First-principles data

## (100)-oriented Sc2GeTe4 surface in C2/m
r2SCAN+rVV10 results
EA (semi-local DFT): 4.47 eV
E_vac − E_VBM (semilocal DFT): 4.86 eV

## fluorite-type Al2Pt
HSE06 results
computed energy band gap: 0.00 eV
measured: band gap 0 eV (a metal, no gap)

## Zr27Ti26C54Se in P-1, no spin
r2SCAN results
average volume per atom: 11.7 Å3/atom

## (10-17)-oriented Sc4Ba3O9 surface in R-3
r2SCAN results
specific surface energy: 1.12 J m-2

## W2SmCsO8 in C2/c
HSE06 results
remark: 4f levels left out
computed minimum direct band gap: 5.14 eV

## (010)-oriented ZnZr3O surface in Cmcm
r2SCAN results
specific surface energy: 1.60 J m-2

## InAgGeSe4 in I-4
r2SCAN+rVV10 results
shear modulus μ: 18 GPa
Young's modulus (Y): 47 GPa

## SnCdCu2Se2S2 in C2
r2SCAN results
crystal density: 5.28 g cm⁻³
energy above the convex hull of competing phases: 16 meV/atom
E_coh per atom: 3.37 eV/atom

## Ta4InBi3O16 in P2
r2SCANh results
E_form: -2.42 eV/atom

## Zn8O14B3H3 in R32
r2SCANh results
computed minimum direct band gap: 4.13 eV
crystal density: 3.89 g cm⁻³
energy above the convex hull of competing phases: 28 meV/atom
measured: density 3.956 g/cm³ (X-ray density, X-ray diffraction)

## Cd3SiO5 in P4/nmm
r2SCAN results
r2SCAN electronic dielectric constant: 4.02

## Sc2SeS in R3m
r2SCAN results
computed energy band gap: 0.00 eV

## Hg2Mg3Se5 in I-4m2
r2SCAN+rVV10 results
shear modulus μ: 15 GPa
Young's modulus (Y): 41 GPa

## 1T-MoS2
r2SCAN+D4 results
average volume per atom: 18.0 Å3/atom
measured: MoS2 (R3m): volume 17.68 Å³/atom (diffraction)

## BiHgSb in C2/m
HSE06 with spin-orbit coupling results
HSE06 energy gap without minus with spin-orbit interaction: 0.00 eV

## Zr4Cd2N in Fd-3m, (111) surface
r2SCAN+rVV10 results
specific surface energy: 1.78 J m-2